First-principles data

Compound  Symmetry  System  Method  Remark  Result  experiment
LaCu₃S₃  R3̄  Se substitutional on S, sublattice concentration 1/12  LDA  doubtful: it includes the strain energy of another functional's geometry  energy of substitution 0.58 eV  -
In2PSb  C2  (100) surface, 4.4 Å film  LDA  -  calculated minimum vertical band gap 1.475 eV  -
(010) Ti₃Ru surface  Cmcm  t_film = 13.3 Å  PBEsol  -  specific surface energy 2.15 J/m2  -
RuCo8S8  I4/mmm  Cl substituting for S (4-fold site), 1 in 16  r²SCAN  -  unit-cell edge length a 6.929 Å; unit cell dimension c 9.802 Å; avg. dopant–NN distance (4 neighbors) 2.156 Å; change in average atomic volume 0.502 %  -
(100) PuOs₂Si₂ surface  I4/mmm  t_film = 8.2 Å  PBEsol+SOC  -  calculated electronic band gap 0.00 eV  -
AgAlSe2  P3m1  (11-20) surface, 5.6 Å film  PBEsol  -  specific surface energy 0.44 J/m2  -
(110) Pt₃Cu₂ surface  P4/m  t_film = 17.2 Å  BEEF-vdW  doubtful: it includes the strain energy of another functional's geometry  specific surface energy 1.76 J/m2  -
Sc₆CuTe₂  P6̄2m  neutral Cu-on-Te antisite, 27-atom supercell  AM05  -  near-Fermi-level density of states (DOS, window half-width ≈ 0.4 eV) 1.289 states/eV per atom  -
(001) Mo₂RuTe₄ surface  P1̄  t_film = 14.1 Å  HSEsol  -  calculated minimum vertical band gap 0.645 eV  -
Ta₃Nb₂C₂N₃  P3m1  Zr substitutional on Ta (site 1 of 3), sublattice concentration 1/12  r2SCAN+SOC  doubtful: it includes the strain energy of another functional's geometry  energy of substitution 0.35 eV  -
SnS2  R-3m  Ge substituting for Sn (site 1 of 2), 1 in 12  optB86b-vdW  -  calculated widest band gap in the vicinity of the Fermi level 1.106 eV; calculated energy gap between occupied and unoccupied states 1.106 eV  undoped SnS2 (hexagonal, P-3m1): band gap = 2.3 eV
thorium nitride chloride  P4/nmm  -  TASK  -  calculated widest band gap in the vicinity of the Fermi level 3.516 eV; calculated energy gap between occupied and unoccupied states 3.516 eV  band gap = 3.79 eV (UV-vis diffuse reflectance)
(110) lithia surface  P4₂/mnm  t_film = 9.1 Å  PBEsol  -  specific surface energy 0.73 J/m2  -
RhTe₆Cl₃  R3̄c  neutral native Cl interstitial, 40-site supercell, all Δμ = 0 relative to the elemental phases  rVV10  -  defect formation energy -0.28 eV  -
TiNbAl₂  P4/mmm  -  r2SCAN+SOC  -  near-Fermi-level density of states (DOS, window half-width ≈ 0.4 eV) 0.633 states/eV per atom  -
Ni3Cu  C2/m  -  vdW-DF2  -  total magnetic moment per atom 0.34 μ_B/atom  -
(110) Sr₃Au₄Cu₂ surface  C2/m  t_film = 8.3 Å  HSE06  -  near-Fermi-level density of states (DOS, window half-width ≈ 0.2 eV) 0.335 states/eV per atom  -
YNbN₂O  Pmc2₁  -  PBEsol  -  formation energy per atom -1.95 eV/atom  -
Zr₂Ta₂WC₅  Cm  Al substitutional on Zr (site 2 of 2), sublattice concentration 1/6  PBEsol  -  energy of substitution 2.92 eV  -
TiMnO4  P2/c  (001) surface, 9.7 Å film  PBEsol  not the ground state  IP 6.23 eV  -
Be₃HgZn₂Te₆  Cm  -  MACE-MPA-0 (machine-learned potential)  -  volume per atom 27.3 Å3/atom  -
Zn₂SiGeP₃Sb  P1  -  PBEsol  -  bulk modulus B0 77 GPa  -
ScTi₄Rh₅  P4/mmm  neutral vacant Ti site (14-fold site), 40-atom supercell  r²SCAN  -  near-Fermi-level density of states (DOS, window half-width ≈ 0.4 eV) 0.917 states/eV per atom  -
tetragonal platinum monosulfide  -  Nb substitutional on Pt, sublattice concentration 1/16  HSE06  doubtful: it includes the strain energy of another functional's geometry  energy of substitution 1.48 eV  -